Simulation summary

## ilmenite-type MnMgO3
PBE+U results
lattice parameter a: 5.014 Å
c lattice constant: 13.86 Å
experimental value: a = 4.943, c = 13.725 Å (powder neutron diffraction)

## triclinic Co7MnO12 (P-1, triclinic)
PBE+U results
max. atomic spin moment m_s: 4.580 Bohr magnetons

## monoclinic Sn3Si5Ge8 (Cm, monoclinic), 54% unlike-species pairs, Cm ordering
GGA-PBE results
volume per atom: 24.7 Å^3/atom

## monoclinic GeSiO4 (P21, monoclinic), biaxially strained by -0.75% in the (001) plane
GGA-PBE results
remark: doubtful
hole effective mass m_h* harmonically averaged over directions: 2.857 m0